Calculated properties

hybrid DFT (HSE06) run on Ti₅Sb(100) surface [Cmmm], film thickness 12.0 Å (remark: doubtful: it includes the strain energy of another functional's geometry) finished: surface formation energy = 1.75 J/m^2
rVV10 run on ordered Sn₀.₅Ge₀.₅SSe [P2₁/m], ultrathin sheet, 1L (remark: doubtful) finished: electron affinity (EA) = 6.03 eV
DFT (LDA) run on VSn2Se6 [P-31m], sheet, 1 layer (remark: doubtful: the cells may differ in a second way, such as a distortion that only some of them made, so their differences needn't come from the stated change) finished: density of electronic states g(E) within roughly 0.2 eV on either side of the Fermi level = 0.511 states/eV per atom
GAM run on ordered Ga₀.₄Al₀.₆P₀.₄Sb₀.₆ [R3m], neutral vacant P site (site 2 of 2), 40-atom host supercell (remark: doubtful: the moment doesn't fit the electron count, so bands are partly filled on this k-mesh) finished: calculated energy gap between occupied and unoccupied states = 0.000 eV
hybrid DFT (HSE06) run on ordered MgCo₂As₁.₅P₀.₅ [Amm2] finished: magnetization M = 0.31 Bohr magnetons per atom
DFT (PBEsol) run on BaHAt(100) surface [P4/nmm], film thickness 14.2 Å finished: surface formation energy = 0.37 J/m^2
DFT (PBEsol) run on SnAuNi₂ [I4/mmm] finished: average volume per atom = 14.2 A^3/atom
DFT (PBEsol) run on ordered Cd₀.₂₅Zn₀.₇₅Se₀.₇₅Te₀.₂₅(11-20) surface [P3m1], film thickness 6.2 Å finished: electron affinity (EA) = 3.70 eV
rVV10 run on MnSrSb₂ [P4/nmm] (remark: not the ground state) finished: density of electronic states g(E) within roughly 0.4 eV on either side of the Fermi level = 0.751 states/eV per atom, highest spin moment of any atom = 3.708 μ_B [measured: MnSrSb2 (orthorhombic Pnma): ordered moment = 3.8 μB (for Mn, neutron diffraction)]
DFT (PBEsol) run on AgZr₂Sc₆(10-10) surface [P-62m], film thickness 7.3 Å finished: surface formation energy = 1.61 J/m^2
DFT (LDA) run on NiAs-type titanium monoselenide finished: density of electronic states g(E) within roughly 0.2 eV on either side of the Fermi level = 0.692 states/eV per atom, avg. Fermi velocity vF = 2.428 10⁵ m/s
DD-r²SCANH run on ordered Sc₀.₁₂₅In₀.₃₇₅Al₀.₅N [C2] finished: calculated maximum bandgap in the neighbourhood of the Fermi energy = 3.556 eV, calculated energy gap between occupied and unoccupied states = 3.556 eV
DFT (PBEsol) run on GaAl2As3 [Pm], neutral As vacancy (site 1 of 6), 24-atom cell (remark: doubtful) finished: net spin magnetisation per cell = 0.257 μ_B, highest spin moment of any atom = 0.025 μ_B
hybrid DFT (HSE06) run on Zn₃Mg₃S₄Se₂ [Cm], P dopant on a Se site (next to 2 Mg and 2 Zn), substituted fraction x = 1/6 finished: cell length a = 14.77 Å, lattice parameter b = 3.939 Å, c = 9.529 Å, average distance from the dopant site to its 4 nearest neighbors = 2.470 Å, volume change per atom = -0.354 %
SG4 run on BaTeS3 [Pnma], (001) surface, 22.0 Å film finished: electron affinity (EA) = 2.83 eV
DFT (LDA) run on GaNi₄Pt₄, slab model of the (100) surface, thickness: approx. 8 Å, indexing: ordered cell (remark: doubtful) finished: magnetization M = 0.30 Bohr magnetons per atom
DFT (PBEsol) run on ordered Sc₀.₇₅In₀.₂₅N [I4/mmm], Ge dopant on an In site, substituted fraction x = 1/4 (remark: doubtful) finished: substitution energy E_sub = 0.47 eV
hybrid DFT (HSE06) run on Al₂GaIn₃N₆(100) surface [C2], film thickness 5.0 Å finished: nearest-neighbor distance averaged over all atoms = 1.888 Å, slab thickness between the outermost nuclei = 3.469 Å, shortest interatomic distance = 1.793 Å
r²SCAN+D3(BJ) run on ScSe₂, neutral vacant Se site (3-fold site) in a sheet, 36-atom host supercell finished: calculated maximum bandgap in the neighbourhood of the Fermi energy = 1.784 eV, calculated energy gap between occupied and unoccupied states = 1.784 eV
SevenNet-l3i5 (machine-learned potential) run on Ta3NbMn2 [P4/mmm] (remark: without LO-TO splitting) finished: highest optical phonon frequency at Γ = 194 1/cm
HSEsol run on Na2CdSiSe3S [Cm] finished: average volume per atom = 22.5 A^3/atom
PBEsol+DMFT run on RuLaAsO(100) surface [P4/nmm], film thickness 4.1 Å finished: calculated electronic band gap = 0.00 eV
DSH run on cubic Hf3N4 [I-43d], Mn substituting for Hf, 4.17% Mn (remark: doubtful: the moment doesn't fit the electron count, so bands are partly filled on this k-mesh) finished: calculated maximum bandgap in the neighbourhood of the Fermi energy = 1.161 eV, calculated energy gap between occupied and unoccupied states = 0.000 eV, net spin magnetisation per cell = 3.75 μ_B, highest spin moment of any atom = 4.019 μ_B [measured: undoped Hf3N4 (cubic Th3P4 type, I-43d): band gap = 1.8 eV (nearly direct; spectroscopy combined with theory, soft X-ray spectroscopy)]
r²SCAN+rVV10 run on BiY₂SbO₈ [Cmmm] finished: average volume per atom = 13.7 A^3/atom
SCAN+rVV10 run on Al₈Co₄Sc [I4/mmm], neutral vacant Al site (next to 5 Al, 4 Co and 1 Sc), 26-atom supercell, referenced to the pure elements (remark: doubtful: it includes the strain energy of another functional's geometry) finished: E_form = 2.47 eV
PET-OMat-S (machine-learned potential) run on Mg4Au3Ga [P4/mmm] finished: average volume per atom = 18.2 A^3/atom
r²SCAN+rVV10 run on yttrium nickel borocarbide (YNi₂B₂C) [I4/mmm], (100) slab, film thickness 5.3 Å finished: WF = 4.12 eV
DFT (r2SCAN) run on AgZn2BO4 [I-42m], (100) surface, 4.7 Å film finished: nearest-neighbor distance averaged over all atoms = 1.714 Å, slab thickness between the outermost nuclei = 3.843 Å, shortest interatomic distance = 1.441 Å
DFT (PBEsol) run on beta-MoB2 [R-3m], Pt substituting for Mo, 1 in 8 finished: density of electronic states g(E) within roughly 0.4 eV on either side of the Fermi level = 0.365 states/eV per atom
CAM-B3LYP run on HfCuTlS₃ [Cmcm] finished: calculated maximum bandgap in the neighbourhood of the Fermi energy = 4.386 eV, calculated energy gap between occupied and unoccupied states = 4.386 eV
DFT (PBEsol) run on AuPtTi [I4mm], neutral Ti antisite on the Au site, 27-atom host supercell finished: density of electronic states g(E) within roughly 0.4 eV on either side of the Fermi level = 0.695 states/eV per atom
rMS-RPBEl run on Ag₃Sc₂Mg₂(10-11) surface [R-3m], film thickness 8.1 Å (remark: doubtful: it includes the strain energy of another functional's geometry) finished: surface formation energy = 1.07 J/m^2